DFT results

DFT-LDA gives Sc2InAlGaN5 (Cm) a cell volume per atom of 10.4 A^3/atom. DFT (PBEsol) gives Y6In2O (Fm-3m) a cell volume per atom of 24.3 A^3/atom. DFT (PBEsol) predicts that CdLaAuGa (F-43m) has a cell volume per atom of 21.9 A^3/atom. N12 predicts that ZrRh2 (P63/mmc) has a cell volume per atom of 15.9 A^3/atom. SOGGA predicts that ZrPtAl (P-62m) has a cell volume per atom of 17.3 A^3/atom. r2SCAN meta-GGA gives EuB2 (I4/mmm) (remark: not the ground state) a cell volume per atom of 17.1 A^3/atom. r2SCAN meta-GGA gives discandium trisulfide (C2/m) a cell volume per atom of 21.3 A^3/atom. HSE06 hybrid DFT gives PbCd5Te6 (R3) a cell volume per atom of 37.2 A^3/atom. DFT-LDA predicts that CsNa2H2F (Immm) has a cell volume per atom of 17.1 A^3/atom. r2SCAN meta-GGA gives PdNi2Zn (P4/mmm) a cell volume per atom of 12.3 A^3/atom. Experiment gives Ti2Co (Fd-3m) at ambient pressure a volume of 12.70 Å³/atom (diffraction). HSE06 hybrid DFT gives Ti2Co (I4/mmm) (at 2 GPa) a cell volume per atom of 14.6 A^3/atom. r2SCAN meta-GGA gives Pb7Ge4Si (P3m1) a cell volume per atom of 33.1 A^3/atom. r²SCANh predicts that MgGa2S3Se (P1) has a cell volume per atom of 23.0 A^3/atom. r²SCANh gives K2AlH5 (P4/mmm) a cell volume per atom of 15.3 A^3/atom. DFT (PBEsol) gives Al3As2Sb (P3m1) (biaxial ε_∥ = +2%, (0001) plane) a cell volume per atom of 25.7 A^3/atom. Experimentally, NiFe (P4/mmm) has a volume of 11.49 Å³/atom (diffraction). HSE06 hybrid DFT predicts that L10 NiFe (remark: doubtful: it relaxed to a cell whose proportions differ from the given one's by over 8%) has a cell volume per atom of 11.9 A^3/atom. When NiSnF6 (R-3) at ambient pressure is measured, the volume is 13.18 Å³/atom (diffraction). PBEsol+U predicts that NiSnF6 (R-3) (under 2.5 GPa) has a cell volume per atom of 12.0 A^3/atom. Measurements on La (Fm-3m) find a volume of 37.13 Å³/atom (diffraction). DFT-LDA predicts that fcc lanthanum metal has a cell volume per atom of 31.8 A^3/atom. vdW-DF-cx gives ScAuO2 (R-3m) a cell volume per atom of 13.7 A^3/atom. DFT (PBEsol) predicts that WTi2C2Si (P63/mmc) has a cell volume per atom of 11.8 A^3/atom. MACE-MPA-0 (machine-learned potential) predicts that Mg3AlGaS6 (R3m) has a cell volume per atom of 21.6 A^3/atom. In the lab, PbSe (Fm-3m) shows a volume of 28.67 Å³/atom (298 K, diffraction). r2SCAN meta-GGA gives lead monoselenide (R-3m) a cell volume per atom of 29.5 A^3/atom. mBEEF gives Pb3CdTe4 (P4/mmm) a cell volume per atom of 32.9 A^3/atom. PET-OMAD-S (machine-learned potential) predicts that ScAlN2 (P3m1) has a cell volume per atom of 12.2 A^3/atom.